Task: estimate the PET-OMat-S+D3(BJ) (machine-learned potential) result for AlN (space group P63/mmc).
Answer: bulk modulus B 252 GPa
As measured, AlN (wurtzite, P63mc) has a bulk modulus of 208 GPa (powder, high-pressure XRD).

Q: What does GFN1-xTB (tight binding) give for Sn2Si3Ge5 (space group C2)?
A: The bulk modulus B is 75 GPa.

Q: What does DFT-PBEsol give for Na3F2Cl (space group C2/m)?
A: The bulk modulus B is 34 GPa.

Q: What does DFT (LDA) give for ZnGeAs2 (space group R3m)?
A: The bulk modulus B is 70 GPa.

Task: estimate the SevenNet-0 (machine-learned potential) result for Cu4SnSiO8 (space group C2/m).
Answer: bulk modulus B 135 GPa

Q: What does DFT (LDA) give for AlBN2 (space group P3m1)?
A: The bulk modulus B is 266 GPa.

Task: estimate the PET-OMAD-S+D3(BJ) (machine-learned potential) result for ordered GaTe0.5Se0.5 (space group P-3m1).
Answer: bulk modulus B 37 GPa

Task: estimate the MACE-MPA-0 (machine-learned potential) result for Ti3NiPd2Ge3 (space group Amm2).
Answer: bulk modulus B 146 GPa

Task: estimate the PBE+D3(BJ) result for Ag.
Answer: bulk modulus B 114 GPa
Measurements on it find a bulk modulus of 103.6 GPa (fcc, 298 K).

Q: What does SevenNet-l3i5 (machine-learned potential) give for Ag2CuIn (space group Pmm2)?
A: The bulk modulus B is 94 GPa.

Task: estimate the DFT (LDA) result for ordered Sn0.5Ge0.5 (space group P63mc).
Answer: bulk modulus B 57 GPa

Q: What does MACE-MPA-0 (machine-learned potential) give for KLaCr2O6 (space group P4/mmm)?
A: The bulk modulus B is 138 GPa.